Calculated properties

According to MACE-MPA-0 (machine-learned potential), 2H-carborundum ((11-20) biaxial strain, ε = -1%) (remark: without LO-TO splitting) has a highest zone-center phonon frequency of 859 cm⁻¹. When unstrained SiC (3-layer polytype, F-43m) is measured, the highest zone-centre phonon is 795 cm⁻¹ (Raman).

At the DFT-PBEsol level, ordered CoGe0.5Si0.5 (P21, #4) (+2.4% strain applied along the [001] axis) shows a lowest optical phonon at the zone centre (negative if imaginary) of 113.8 cm⁻¹.

At the MACE-MPA-0 (machine-learned potential) level, beta-TaNO shows a volume of 10.9 Å³ per atom. Experiment gives it a volume of 10.66 Å³/atom (diffraction).

At the DFT-PBEsol level, MnZnPd2 (Pmmm, #47) (at the lattice parameters of MnCoPd2) shows a density of states within about 0.2 eV of the Fermi level of 0.329 states/eV per atom, a mean Fermi velocity of 6.886 10⁵ m/s, a spin polarisation near the Fermi level of -14.06 % and a largest spin moment on one atom of 3.826 μB.

According to DFT-PBEsol, Hf8N5 (P-4m2, #115) (+2.4% strain applied along the [001] axis) has a density of states within about 0.4 eV of the Fermi level of 0.426 states/eV per atom and a uniaxial stress, positive in tension of 6.999 GPa.

According to DFT-PBEsol, WMo3N4 (P-3m1) (-2.25% uniaxial strain along [0001]) has a density of states within about 0.2 eV of the Fermi level of 0.363 states/eV per atom, an energy relative to the unstrained cell of 11.93 meV/atom and a uniaxial stress, positive in tension of -16.63 GPa.

At the DFT-PBEsol level, K2PdPbO4 (I-4m2, #119) shows a density of states within about 0.2 eV of the Fermi level of 0.236 states/eV per atom.

According to DFT-PBE, antifluorite disodium sulfide (Fm-3m, #225) has a lowest optical phonon at the zone centre (negative if imaginary) of 181.1 cm⁻¹, a mean electronic relative permittivity of 3.485, a long-wavelength refractive index (mean over directions) of 1.867 and a birefringence (extraordinary less ordinary index) of 0.000.

At the MACE-MPA-0 (machine-learned potential) level, Cu2InGaO4 (P-3m1) (+1.2% biaxial strain in the (0001) plane) shows a volume of 13.2 Å³ per atom.

According to PET-MAD-S 1.6 (machine-learned potential), TaNbAsP (Imm2, #44) (remark: without LO-TO splitting) has a highest zone-center phonon frequency of 356 cm⁻¹.

At the DFT (LDA) level, TiFe3O6 (R3, #146) ((0001) biaxial strain, ε = +2%) shows a density of states within about 0.2 eV of the Fermi level of 0.544 states/eV per atom, a spin polarisation near the Fermi level of -66.05 %, a largest spin moment on one atom of 3.406 μB, an energy relative to the unstrained cell of 6.925 meV/atom and a mean in-plane stress, positive in tension of 5.806 GPa.

According to DFT-PBE, ordered Mg0.5Cd0.5S (R3m, #160) ((10-10) biaxial strain, ε = -3%) has a volume of 24.1 Å³ per atom.

According to DFT-PBE, YInGa2O6 (R3, #146) has a volume of 12.0 Å³ per atom.

At the DFT-PBE level, SrSnTi2O6 (Fm-3m) (remark: doubtful) shows a hole mass (harmonic mean over directions) of 0.736 m_e.

According to DFT-PBEsol, beta-trisilicon tetranitride (under an applied pressure of 16 GPa) (remark: without LO-TO splitting) has a highest zone-center phonon frequency of 1112 cm⁻¹. When Si3N4 (beta, P63/m) at ambient pressure is measured, the highest zone-centre phonon is 1045 cm⁻¹ (ceramic, 300 K, micro-Raman).

According to DFT-r2SCAN, KYO2 (R-3m, #166) has a calculated smallest direct gap of 4.795 eV.

According to SevenNet-l3i5 (machine-learned potential), Sc2InBN4 (Cmmm) has a volume of 11.0 Å³ per atom.

At the DFT-PBE level, NiO (nickel monoxide) (R-3m, #166) shows a lattice constant a of 2.970 Å, a lattice constant c of 7.229 Å, a density of 6.738 g/cm³ and a mean distance to the nearest neighbour of 2.096 Å. In the lab, it shows a = 4.18 Å (NaCl type, rhombohedrally distorted) and a density of 6.79 g/cm³ (trigonal, 296 K, X-ray density).

At the rev-vdW-DF2 level, HfSnTe4 (P3m1, #156) shows a density of 7.034 g/cm³, a mean distance to the nearest neighbour of 2.928 Å, a lattice constant a of 4.027 Å, a lattice constant c of 13.57 Å and a mean distance from the Hf site to its 6 nearest neighbours of 2.902 Å.

At the HSE06@PBE level, HgZn7SeTe7 (Pm, #6) (+2% axial strain along [001] at fixed cross-section) shows a calculated smallest direct gap of 1.188 eV.

At the DFT-r2SCAN level, InVC2 (P3m1) (+2% uniaxial strain along [0001], other dimensions held) (remark: doubtful) shows a density of states within about 0.2 eV of the Fermi level of 0.322 states/eV per atom.

At the DFT-PBEsol level, CsCl-type CoFe shows a volume of 11.0 Å³ per atom. Experimentally, it has a volume of 11.66 Å³/atom (diffraction).

According to PBE+D3(BJ), CdHg3Br8 (P-42m) has a mean electron effective mass of 0.26 electron masses.

According to DFT-PBEsol, Gd2O3 (gadolinium(III) oxide) (P-3m1, #164) (at the lattice parameters of La2O3) has a lowest optical phonon at the zone centre (negative if imaginary) of 50.26 cm⁻¹.